With HSE06@PBE, we obtain for GeSiO4 (C2221) (+2% uniaxial strain along [001], other dimensions held) a calculated lowest direct band-gap energy E_dir of 6.100 eV.
Calculations on ordered Sn0.2Si0.8C (R3m) (sheared by +2.25% between the [1-100] and [0001] axes) with LAK yield a calculated lowest direct band-gap energy E_dir of 3.240 eV.
Experimentally, unstrained YTaO4 (C2/c) has an optical gap of 5.0 eV (single crystal, absorption edge from Tauc plots of polarized transmittance). With LDA, we obtain for M'-yttrium orthotantalate ((010) biaxial strain, ε = +2.4%) a calculated lowest direct band-gap energy E_dir of 4.222 eV.
Calculations on Mo3WS5Se3 (P3m1) (+1.6% biaxial strain in the (0001) plane, other dimensions held) with HSE06@PBE yield a calculated lowest direct band-gap energy E_dir of 1.815 eV.
Calculations on BeTeO4 (I-4) (+3.6% shear strain between [100] and [001]) with GGA-PBEsol yield a calculated lowest direct band-gap energy E_dir of 2.996 eV.
As measured, BaTiO3 (P4mm) has a smallest direct gap of 3.05 eV (298 K, optical absorption). With HSE06, we obtain for tetragonal perovskite barium metatitanate a calculated lowest direct band-gap energy E_dir of 3.805 eV.
Calculations on As1 Ba1 Cd1 F1 (P4/nmm) with GGA-PBEsol yield a calculated lowest direct band-gap energy E_dir of 0.905 eV.
In the lab, AlAs (zincblende, F-43m) shows a smallest direct gap of 3.02 eV (300 K). Calculations on wurtzite aluminium arsenide with PBE+D4 yield a calculated lowest direct band-gap energy E_dir of 1.681 eV.